Simulation summary

[PBEsol] cubic Fe7Mn [Fm-3m, cubic] (remark: doubtful: two programs disagree under PBEsol): N(E) within ~0.2 eV of E_F = 1.148 states/eV per atom, spin polarization near the Fermi level = -24.95 %
[r²SCAN+D3(BJ)-ATM] rhombohedral CdCN2 [R-3m, rhombohedral], biaxially strained by -0.5% in the (0001) plane: static dielectric constant = 10.6
[PBEsol] orthorhombic FeRuO3 [Amm2, orthorhombic] (remark: not the ground state): volume = 11.5 Å^3/atom
[r2SCAN] tetragonal Pd2CoFe3 [P4/mmm, tetragonal], lattice parameters set to Fe3CoNi2 values (remark: doubtful; without LO-TO splitting): maximum zone-center phonon frequency (no LO-TO splitting) = 315 cm^-1
[SevenNet-l3i5 (machine-learned potential)] monoclinic NbCa3O4 [P2/c, monoclinic], lattice parameters set to Ca3VO4 values (remark: without LO-TO splitting): maximum zone-center phonon frequency (no LO-TO splitting) = 500 cm^-1
[PBEsol] Cd5SSe3Te [I4mm]: formation energy = -0.42 eV per atom
[r2SCAN] Fe3Ge [Fm-3m], +3% biaxial strain in the (110) plane: net spin moment = 1.87 μB/atom [observed: unstrained Fe3Ge (Fm-3m): saturation moment per atom = 1.323 μB (saturation magnetisation)]
[optB88-vdW] AlTa3C2 MAX phase, uniaxially strained by +1.5% along [0001]: calculated E_gap = 0.00 eV